Computed values

We ran GFN1-xTB (tight binding) on In2Al3NP4 (R3m) and found that its G$_{H}$ is 26.16 GPa, its VRH-averaged elastic modulus E is 69.52 GPa, its C$_{11}$ is 101.0 GPa, its C$_{12}$ is 50.95 GPa, its C$_{13}$ is 44.26 GPa and its C$_{33}$ is 129.8 GPa. We ran PBEsol on Hf$_{2}$TiN$_{3}$ (#12) (-1% uniaxial strain along [001]) and found that its near-Fermi-level density of states (DOS, window half-width ≈ 0.4 eV) is 0.337 states/eV per atom, its total energy per atom referenced to zero strain is 1.358 meV/atom and its uniaxial stress (tension positive) is -4.095 GPa. When CaRu$_{2}$SnO$_{6}$ (#155) is calculated with PBE, the mass per unit volume is 6.416 g/cc, the avg. NN distance r$_{NN}$ is 2.068 angstrom, the cell length a is 5.605 angstrom, the length of lattice vector c is 13.04 angstrom and the average distance from the Sn site to its 3 nearest neighbors is 2.268 angstrom. When a sheet of AlN is calculated with PBE, the electron effective mass m* is 0.50 mₑ. We ran MACE-MPA-0 (machine-learned potential) on Ti2Mo2Ge3Si5 (Amm2) and found that its ΔE$_{f}$ is -0.4 eV atom⁻¹. When ZnB₄Sn (Pmmm, #47) is calculated with PBEsol, the ΔE$_{f}$ is 0.5 eV atom⁻¹. When Ta$_{2}$VOs (#225) is calculated with PET-OMat-S (machine-learned potential), the G$_{H}$ is 93.67 GPa, the VRH-averaged elastic modulus E is 248.8 GPa, the C$_{11}$ is 390.2 GPa, the C$_{12}$ is 166.6 GPa, the C$_{44}$ is 83.23 GPa and the ν$_{VRH}$ is 0.328. When Mn2CoNi (Pmmm) is calculated with LDA, the near-Fermi-level density of states (DOS, window half-width ≈ 0.4 eV) is 1.335 states/eV per atom and the maximum local spin moment is 1.940 μB. We ran revPBE on InAlSb2 (P-4m2) (remark: doubtful: it includes the strain energy of another functional's geometry) and found that its ΔE$_{f}$ is -0.2 eV atom⁻¹. We ran LDA on SrAl$_{2}$HfO$_{6}$ (#155) (at 4 GPa) (remark: doubtful) and found that its reciprocal of the direction-averaged inverse hole effective mass is 1.950 mₑ. When CrFeNiZn (P4mm) is calculated with optB86b-vdW, the ΔE$_{f}$ is 0.3 eV atom⁻¹. We ran PBE on In$_{4}$Ga$_{3}$BN$_{8}$ (#6) and found that its cell volume per atom is 13 A^3/atom. When Cu$_{4}$ScGa$_{3}$O$_{8}$ (#164) is calculated with PBE, the electron effective mass m* is 0.50 mₑ. We ran PBE on NbFe$_{6}$Pb$_{6}$ (#191) and found that its calculated band gap is 0.0 eV. When InLiO (P4/mmm) is calculated with PBE, the mass per unit volume is 5.510 g/cc, the avg. NN distance r$_{NN}$ is 2.182 angstrom, the cell length a is 3.029 angstrom, the length of lattice vector c is 4.525 angstrom and the average distance from the Li site to its 2 nearest neighbors is 2.142 angstrom. We ran LDA on MoCoGe (P-62m) and found that its near-Fermi-level density of states (DOS, window half-width ≈ 0.2 eV) is 1.379 states/eV per atom, its degree of spin polarisation around E$_{F}$ is -10.24 % and its maximum local spin moment is 0.352 μB. We ran PBEsol on fcc Li (+1% biaxial strain in the (111) plane) and found that its cell volume per atom is 21 A^3/atom. Measurements on unstrained Li (Fm-3m) find a volume of 21.35 Å³/atom (diffraction). When InAs (#225) (on the lattice of InSb) is calculated with PBE, the near-Fermi-level density of states (DOS, window half-width ≈ 0.2 eV) is 0.750 states/eV per atom and the Fermi-surface average of v$_{F}$ is 7.118 10⁵ m/s. We ran PBEsol+D3 on anti-K2NiF4-type Ba$_{4}$As$_{2}$O (+0.8% biaxial strain in the (100) plane) and found that its cell volume per atom is 32 A^3/atom. We ran MACE-MPA-0 (machine-learned potential) on Cu3Au-type TiPt$_{3}$ (+1.2% biaxial strain in the (001) plane) and found that its lowest zone-center optical phonon frequency (negative if imaginary) is 110.3 1/cm. We ran PBE on a sheet of WMoSe$_{4}$ (+1% biaxial strain in its plane) and found that its ionization potential (IP) is 5.3 eV. We ran r2SCAN on half-Heusler TiCoSb (+2.4% uniaxial strain along [110], other dimensions held) and found that its ε(0) is 30. We ran r2SCAN+rVV10 on TaSnSe$_{4}$ (#164) and found that its ΔE$_{f}$ is -0.6 eV atom⁻¹. When Pb$_{6}$SSe$_{5}$ (#12) (at 4 GPa) is calculated with PBEsol (remark: doubtful: the gap is so narrow that the bands may be crossed or inverted), the calculated band gap is 0.1 eV.